- Rh2O3(II)-type gallium oxide, biaxially strained by +1% in the (010) plane, cell otherwise fixed: MACE-MPA-0 (machine-learned potential) (remark: without LO-TO splitting) highest phonon wavenumber at q = 0 (without LO–TO splitting) 658 cm-1; vs observed: unstrained Ga2O3 (monoclinic beta, C2/m): highest zone-centre phonon = 766.9 cm⁻¹ (single crystal, 293 K, polarized micro-Raman)
- CaSnSb₂O₈ (Cmmm, #65): hybrid DFT (HSE06) (remark: without LO-TO splitting) highest phonon wavenumber at q = 0 (without LO–TO splitting) 788 cm-1
- Ba₂NiPdO₆ (P3m1, #156): DFT (PBEsol) calculated density 6.435 g/cm^3, mean nearest-neighbour distance 2.072 Å, a-axis length 5.612 Å, unit-cell parameter c 5.070 Å, mean bond length at the Ni site for 6-fold coordination 1.885 Å, mean bond length at the Pd site for 6-fold coordination 1.996 Å
- AgTlTe (Pnma, #62), biaxially strained by -0.8% in the (001) plane: PET-OMat-S (machine-learned potential) atomic volume 29 Å^3/atom; vs observed: unstrained AgTlTe (Pnma): volume = 27.44 Å³/atom (diffraction)
- Cd₆SeTe₅ (P4̄m2, #115): PET-OMat-S (machine-learned potential) compression modulus 36 GPa
- Ti₂CAs (R3m, #160): DFT (PBEsol) atomic volume 13 Å^3/atom
- YHfPtPd (F4̄3m, #216): DFT (PBEsol) E_form -0.9 eV atom⁻¹
- Ti₃Zn₂Ga (P4/mmm, #123), biaxially strained by -1.5% in the (001) plane: DFT (r2SCAN) (remark: without LO-TO splitting) highest phonon wavenumber at q = 0 (without LO–TO splitting) 265 cm-1
- LaAlTe₂ (Pm, #6), -3.6% [001] uniaxial strain: r²SCAN+SOC atomic volume 29 Å^3/atom
- TaFeIr₂ (I4̄m2, #119): DFT (PBEsol) (remark: not the ground state) atomic volume 14 Å^3/atom
- CrNi₂ (Immm, #71), with the lattice vectors of MoNi₂: hybrid DFT (HSE06) DOS within ~0.2 eV of EF 0.577 states/eV per atom, average electron speed at the Fermi level 4.584 10⁵ m/s
- AgCuF₆ (P312, #149), [112̄0], [11̄00] shear strain component = +2.4%: hybrid DFT (HSE06) (remark: doubtful: two programs disagree under PBEsol) mean nearest-neighbour distance 1.906 Å, distance from fluorine to the closest atom in its first coordination shell 1.883 Å, longest F bond length in the first coordination shell 2.065 Å
- ZrCrAu8 (P4/m): r²SCAN+rVV10 atomic volume 17 Å^3/atom
- CrNi (P4/mmm, #123): DFT (PBEsol) atomic volume 11 Å^3/atom
- HfPtSe2Te2 (Pm): r²SCAN+D3(BJ) frequency of the lowest Γ-point optical mode (negative values denote imaginary frequencies) 52.47 cm-1
- TiMoS₄ (R3m, #160), -0.8% [11̄00] uniaxial strain: HSE06+D3(BJ) atomic volume 17 Å^3/atom